Simulation summary

crystal; space group; system; theory; result; measured
RbLaS2; R-3m; -; PET-OMAD-S (machine-learned potential); "shear modulus (Hill average) 18.10 GPa; Young's modulus (Hill average) 45.83 GPa; elastic constant C11 63.10 GPa; elastic constant C12 25.54 GPa; elastic constant C13 15.81 GPa; elastic constant C33 55.52 GPa"; -
zirconium nickel tin half-Heusler; -; -; PET-OMAD-S (machine-learned potential); "shear modulus (Hill average) 69.66 GPa; Young's modulus (Hill average) 176.3 GPa; elastic constant C11 238.1 GPa; elastic constant C12 69.01 GPa; elastic constant C44 61.19 GPa; highest zone-centre vibration of the computed cell 231.8 cm⁻¹"; shear modulus = 85 GPa (half-Heusler, isotropic polycrystal, printed as c44, RUS), Young's modulus = 241.1 GPa (half-Heusler, polycrystal, hot-pressed, nanoindentation)
YScN2; R3m, no. 160; -; GGA-PBEsol; "shear modulus (Hill average) 33.31 GPa; Young's modulus (Hill average) 92.10 GPa; elastic constant C11 191.4 GPa; elastic constant C12 103.2 GPa; elastic constant C13 92.44 GPa"; -
ScGaN2; P3m1, no. 156; -; GGA-PBEsol; "shear modulus (Hill average) 58.15 GPa; Young's modulus (Hill average) 155.3 GPa; elastic constant C11 259.6 GPa; elastic constant C12 121.2 GPa; elastic constant C13 119.5 GPa"; -
AlB2-type yttrium diboride; -; -; PET-OMAD-S (machine-learned potential); "shear modulus (Hill average) 139.6 GPa; Young's modulus (Hill average) 321.5 GPa; elastic constant C11 329.1 GPa; elastic constant C12 50.50 GPa; elastic constant C13 78.29 GPa; elastic constant C33 312.6 GPa"; -
Hg4SeS3; P-43m, no. 215; -; GGA-PBEsol; "shear modulus (Hill average) 14.94 GPa; Young's modulus (Hill average) 41.25 GPa; highest zone-centre vibration of the computed cell 260.7 cm⁻¹; energy of mixing from HgS and HgSe in the F-43m structure 3.920 meV/atom; Poisson's ratio (Hill average) 0.381; longitudinal speed of sound in a polycrystal 3.175 km/s"; -
antiperovskite InSc3N; Pm-3m, no. 221; -; PET-OMAD-S (machine-learned potential); "shear modulus (Hill average) 80.62 GPa; Young's modulus (Hill average) 193.7 GPa; elastic constant C11 215.2 GPa; elastic constant C12 54.42 GPa; elastic constant C44 80.75 GPa; Poisson's ratio (Hill average) 0.201"; -
α-magnesium antimonide; -; at 2 GPa; PET-OMAD-S (machine-learned potential); "shear modulus (Hill average) 21.46 GPa; Young's modulus (Hill average) 56.30 GPa; elastic constant C11 80.10 GPa; elastic constant C12 42.60 GPa; elastic constant C13 30.43 GPa; elastic constant C33 81.93 GPa"; Mg3Sb2 (P-3m1) at ambient pressure: shear modulus = 15.7 GPa (resonant ultrasound spectroscopy), Young's modulus = 41 GPa (approximate value)
CsCl-type ruthenium monosilicide; -; -; PET-OMAD-S (machine-learned potential); "shear modulus (Hill average) 113.6 GPa; Young's modulus (Hill average) 295.8 GPa; elastic constant C11 455.3 GPa; elastic constant C12 146.8 GPa; elastic constant C44 92.35 GPa; Poisson's ratio (Hill average) 0.302"; -
chalcopyrite CuGaSe2; I-42d; -; GGA-PBEsol; "shear modulus (Hill average) 30.73 GPa; Young's modulus (Hill average) 80.51 GPa; elastic constant C11 96.44 GPa; elastic constant C12 57.97 GPa; elastic constant C13 57.88 GPa; elastic constant C33 95.62 GPa"; -
rock-salt RbBr; Fm-3m; -; PET-OMAD-S (machine-learned potential); "shear modulus (Hill average) 6.79 GPa; Young's modulus (Hill average) 17.24 GPa; elastic constant C11 31.12 GPa; elastic constant C12 3.10 GPa; elastic constant C44 3.99 GPa; Poisson's ratio (Hill average) 0.269"; shear modulus = 6.5 GPa (polycrystal, 298 K), Young's modulus = 17 GPa (polycrystal, 298 K), C11 = 31.7 GPa (rock-salt, single crystal, 300 K), C12 = 4.95 GPa (NaCl structure, single crystal, 298 K, adiabatic, ultrasonic), C44 = 3.85 GPa (rock salt, single crystal), Poisson's ratio = 0.298 (isotropic average of measured elastic constants)
GaAlN2; R-3m; -; DFT-LDA; "shear modulus (Hill average) 191.1 GPa; Young's modulus (Hill average) 461.5 GPa; elastic constant C11 578.1 GPa; elastic constant C12 128.9 GPa; elastic constant C13 82.48 GPa"; -
GaInP2; P3m1, no. 156; +3.6% uniaxial strain along [0001]; GGA-PBEsol; "shear modulus (Hill average) 39.34 GPa; Young's modulus (Hill average) 98.24 GPa; elastic constant C11 124.1 GPa; elastic constant C12 43.64 GPa; elastic constant C13 26.83 GPa"; -
WSiC2; P63mc, no. 186; -; PET-OMat-S (machine-learned potential); "shear modulus (Hill average) 88.19 GPa; Young's modulus (Hill average) 232.8 GPa; elastic constant C11 346.3 GPa; elastic constant C12 200.9 GPa; elastic constant C13 91.84 GPa; elastic constant C33 480.9 GPa"; -
A15 Nb3Sb; -; -; GGA-PBEsol; "shear modulus (Hill average) 90.51 GPa; Young's modulus (Hill average) 234.1 GPa; elastic constant C11 339.8 GPa; elastic constant C12 112.7 GPa; elastic constant C44 77.72 GPa; Poisson's ratio (Hill average) 0.293"; -
Pb3STe2; P-3m1, no. 164; -; PET-OMAD-S (machine-learned potential); "shear modulus (Hill average) 19.15 GPa; Young's modulus (Hill average) 50.35 GPa; elastic constant C11 71.16 GPa; elastic constant C12 24.39 GPa; elastic constant C13 40.18 GPa; elastic constant C33 55.46 GPa"; -